DFT results

Crystal & Symmetry & Theory & K$_{0}$ [GPa] & experiment \\
\hline
rubidium magnesium tin oxide Rb$_{2}$MgSnO$_{4}$ & I$\bar{4}$, no. 82 & r2SCAN & 51 & - \\
BaCu$_{9}$Al$_{4}$ intermetallic & Ima2, no. 46 & r2SCAN & 103 & - \\
magnesium ruthenium osmium silicide MgRu$_{2}$OsSi$_{4}$ & P$\bar{1}$, no. 2 & r2SCAN+rVV10 & 204 & - \\
cadmium orthosilicate (Cd$_{2}$SiO$_{4}$) & Pnma, no. 62 & r2SCAN & 124 & Cd2SiO4 (Fddd): bulk modulus 119.2 GPa (single crystal, 298 K, single-crystal X-ray diffraction in a diamond-anvil cell to 9.51 GPa) \\
Hg(HF$_{2}$)F·H$_{2}$O & P2$_{1}$/m, no. 11 & r2SCAN+rVV10 & 37 & - \\
NaNi2CoO6 & P2/m & r2SCAN+U+rVV10 & 73 & - \\
barium beryllium tungsten nitride BaBe$_{2}$WN$_{4}$ & P31c, no. 159 & r2SCAN & 129 & - \\
BiAl₂O₃F₃ & No. 62 & r2SCAN+D4 & 64 & - \\
silver thioaluminate (AgAlS$_{2}$) & Pmc2$_{1}$, no. 26 & r2SCAN+rVV10 & 72 & - \\
zirconium gallium silicide ZrGa$_{2}$Si & Cmcm, no. 63 & r2SCAN & 106 & - \\
NiCu2Be2 & P4/mbm & r2SCAN & 164 & - \\
Sc4GeAs2Te4 & P2/m & r2SCAN+rVV10 & 55 & - \\
calcium gadolinium terbium nitride CaGd$_{3}$Tb$_{4}$N$_{8}$ & R$\bar{3}$m, no. 166 & r2SCAN & 156 & - \\
Ta$_{4}$W$_{18}$AsP & P4mm, no. 99 & r2SCAN & 268 & - \\
rubidium yttrium oxide RbYO$_{2}$ & P6$_{3}$/mmc, no. 194 & r2SCAN+rVV10 & 91 & - \\
Ni$_{5}$OF$_{8}$ & P$\bar{1}$, no. 2 & r2SCAN+U & 102 & - \\